AsAuTe (C2/m), (001) face, 13.1 Å film
functional: HSE06
remark: doubtful
electron affinity (EA): 4.46 eV

Ag4Ga4Se7S (P1)
functional: AK13
electron effective mass: 0.21 mₑ

AgAl3Ni (R3m), (11-20) face, 4.2 Å film
functional: MACE-MPA-0 (machine-learned potential)
remark: doubtful: the cells may differ in a second way, such as a distortion that only some of them made, so their differences needn't come from the stated change
surface energy γ: 1.08 J m-2

SiTaTe (P4/nmm), neutral antisite Si on the Ta sublattice, 24-atom cell
functional: r2SCAN+rVV10
density of states within about 0.4 eV of the Fermi energy: 0.381 states/eV per atom

MnB2TiO6 (R-3)
functional: BEEF-vdW
theoretical largest energy gap near the Fermi level: 1.208 eV
theoretical electronic gap between occupied and empty levels: 1.208 eV

PtRuTa2 (I4/mmm), (100) face, 6.1 Å film
functional: r2SCAN
surface energy γ: 2.92 J m-2

AgCu6Ir (P4/mmm), Cd-for-Ag substitution, 1 in 4
functional: r2SCAN+SOC
substitutional energy: -0.20 eV

PdZn8 (I4/mmm), (100) surface, 8.1 Å film
functional: r2SCAN
mean nearest-neighbor separation: 2.612 angstrom
vertical distance between the film's topmost and bottommost nuclei: 6.803 angstrom
shortest interatomic contact: 2.577 angstrom

ordered TiBr2.5I0.5 (Amm2)
functional: r2SCAN+D3(BJ)
cell volume per atom: 29.7 A^3/atom

AlAu2Ca2 (C2/c), (100) face, 14.8 Å film
functional: PBEsol
surface energy γ: 0.71 J m-2

K4N6O12Ru (R-3), neutral O vacancy (4-fold site), 46-atom cell, from the pure elements
functional: PBEsol
energy of formation: 2.55 eV

As7Ga6In (Cm), P-for-As substitution (site 5 of 7), 1 in 21
functional: r2SCAN
unit-cell parameter a: 6.997 angstrom
unit-cell edge length b: 4.039 angstrom
length of lattice vector c: 23.27 angstrom
avg. dopant–NN distance (4 neighbors): 2.400 angstrom
lattice volume change on a per-atom basis: -0.684 %

As4AuLa2Pd3 (P-4m2), neutral O at an interstitial site, 30-atom cell
functional: PBEsol
density of states within about 0.4 eV of the Fermi energy: 0.343 states/eV per atom

GdTe6Tl9 (I4/m)
functional: PBEsol
unit-cell parameter a: 8.783 angstrom
length of lattice vector c: 13.02 angstrom
lab value: a = 8.87, c = 13.027 Å (polycrystal, powder X-ray diffraction)

AuIn (P21/m)
functional: PBEsol
theoretical band gap: 0.00 eV
lab value: AuIn (phase not stated): band gap 0 eV (a metal, no gap)

Hf2Se6Ti, neutral Ti vacancy in a sheet, 36-atom cell
functional: r2SCAN+D3(BJ)-ATM
work function φ: 6.30 eV